Calculated properties

[MACE-MPA-0 (machine-learned potential)] TiSi3O8 (P3m1), +1.2% uniaxial strain along [1-100]: energy difference ΔE with respect to the unstrained lattice = -8.959 meV per atom, longitudinal stress in uniaxial tension (+) or compression (−) = 3.655 GPa
[mBJ] VAl3O6 (R3): net spin moment = 0.20 Bohr magnetons per atom
[PBE0@PBE] alpha-sodium aluminate, ε = +1% along [1-100], all other strain components zero: calculated energy band gap = 7.08 eV
[MACE-MPA-0 (machine-learned potential)] hexagonal AlN (aluminum nitride) (P63/mmc): K_0 = 274 GPa [experiment: AlN (P63mc): bulk modulus 200 GPa (polycrystal, ultrasonic)]
[rev-vdW-DF2] hexagonal GST-147 (P-3m1), uniaxial strain ε = +0.5% along [0001]: cell volume per atom = 31.7 Å3/atom
[WC] BN (boron nitride), two-dimensional (2D) nanosheet, isotropic in-plane strain of +1.5%: calculated energy band gap = 4.55 eV
[GGA-PBEsol] B4NP2As (Amm2), at 4 GPa: cell length a = 3.085 angstrom, b-axis length = 6.190 angstrom, c-axis length = 8.711 angstrom, D_calc = 3.876 g/cm³, average nearest-neighbor distance = 1.778 angstrom, d_min(As–first shell) = 1.928 angstrom
[GGA-PBEsol] orthorhombic AlIn2P2As (Imm2), uniaxial strain ε = -2% along [010]: cell length a = 4.117 angstrom, b-axis length = 12.03 angstrom, c-axis length = 5.868 angstrom, D_calc = 4.495 g/cm³, average nearest-neighbor distance = 2.431 angstrom, d_min(As–first shell) = 2.470 angstrom
[PBE+D3(BJ)] monoclinic ZrHf2Se4Te2 (C2/m), +3.6% biaxial strain parallel to (100): energy difference ΔE with respect to the unstrained lattice = 14.00 meV per atom, average in-plane normal stress (+ tensile, − compressive) = 2.268 GPa
[RPBE] rhombohedral Sn2PbAu2Mg (R3m): density of states within about 0.2 eV of the Fermi energy = 0.418 states/eV per atom
[r²SCAN] orthorhombic Ca2Sr2As2O (Cmm2), (100) in-plane biaxial strain of +2%, no out-of-plane cell relaxation: calculated lowest direct bandgap = 1.769 eV
[PET-MAD-S 1.6 (machine-learned potential)] rhombohedral NaAgF2 (R-3m): elastic stiffness c44 = 4.98 GPa, Poisson's ratio ν_H in the Hill approximation = 0.415, longitudinal sound velocity v_l (polycrystalline) = 3.723 km/s, aggregate shear-wave velocity V_S = 1.420 km/s, Debye temperature (elastic) = 202.3 K
[GGA-PBE] tetragonal Cu2BaO2 (I41/amd), -4.5% biaxial strain parallel to (100): harmonic mean of the directional hole effective masses = 0.809 m0, energy difference ΔE with respect to the unstrained lattice = 35.38 meV per atom
[rev-vdW-DF2] monoclinic Bi3SbTe6 (Pm), uniaxial strain ε = +2.4% along [100]: cell volume per atom = 34.6 Å3/atom
[rVV10] H2FeO2 (P-3m1): Voigt–Reuss–Hill shear modulus = 30.73 GPa, Hill Young's modulus E_H = 77.85 GPa, elastic stiffness c11 = 114.3 GPa, elastic stiffness c12 = 37.59 GPa, elastic stiffness c13 = 33.31 GPa, elastic stiffness c33 = 74.87 GPa
[GGA-PBEsol] orthorhombic Ti2MgCaO6 (Imm2): harmonic mean of the directional hole effective masses = 0.965 m0
[r²SCAN] cubic Co4WTi (F-43m), +2.25% biaxial strain parallel to (111): net spin moment = 1.15 Bohr magnetons per atom
[r²SCAN] InBP2 (P-4m2): cell volume per atom = 17.8 Å3/atom
[PW91] SiGe (Imm2): electron effective mass = 0.26 m0
[PET-OMAD-S (machine-learned potential)] CsCl-type RuTi, -2.4% biaxial strain parallel to (001): energy difference ΔE with respect to the unstrained lattice = 23.19 meV per atom, average in-plane normal stress (+ tensile, − compressive) = -11.24 GPa
[PBEsol+D3] hexagonal SiO2 (silica) (P6222): calculated lowest direct bandgap = 5.686 eV [experiment: SiO2 (P42/mnm): optical gap 8.75 eV (single crystal, 290 K, optical absorption threshold)]
[PW91] tetragonal Ni5PdFeCo (P4/mmm): density of states within about 0.2 eV of the Fermi energy = 1.314 states/eV per atom, spin polarisation of the electronic states near the Fermi level = -77.72 %, largest atomic spin magnetic moment = 2.963 μ_B
[HSE] cubic NiGdSb (F-43m): calculated energy band gap = 0.34 eV
[PET-MAD-S 1.6 (machine-learned potential)] cubic AuAg2AsCl6 (Fm-3m): cell volume per atom = 25.1 Å3/atom
[DFT-LDA] Ti2SSe3, sheet, +1.5% uniaxial strain in its plane, at right angles to a shortest lattice vector, other dimensions held: work function = 5.63 eV
[r2SCAN+D4] Ga2AlP3 (I-4m2), +1.5% biaxial strain in the (001) plane: calculated energy band gap = 1.71 eV
[GGA-PBEsol] cubic SbO2 (antimony tetroxide) (Fm-3m): cell volume per atom = 12.1 Å3/atom [experiment: SbO2 (Pna21): volume 12.90 Å³/atom (diffraction)]
[GGA-PBE] rhombohedral Ga4InP5 (R3m), at 1 GPa: cell volume per atom = 21.8 Å3/atom
[HSE06@PBE] monoclinic GeSiO4 (C2): calculated lowest direct bandgap = 6.220 eV
[GGA-PBE] rhombohedral Mg4SSeTe2 (R3m): formation energy = -1.06 eV atom⁻¹
[Stillinger-Weber (force field)] trigonal Hg2Cd4S3Se3 (P3m1) (remark: without LO-TO splitting): highest phonon wavenumber at q = 0 (without LO–TO splitting) = 362 cm⁻¹
[MACE-MPA-0 (machine-learned potential)] 8H-ZnS (P63mc), -3% biaxial strain in the (0001) plane: energy difference ΔE with respect to the unstrained lattice = 18.10 meV per atom, average in-plane normal stress (+ tensile, − compressive) = -5.014 GPa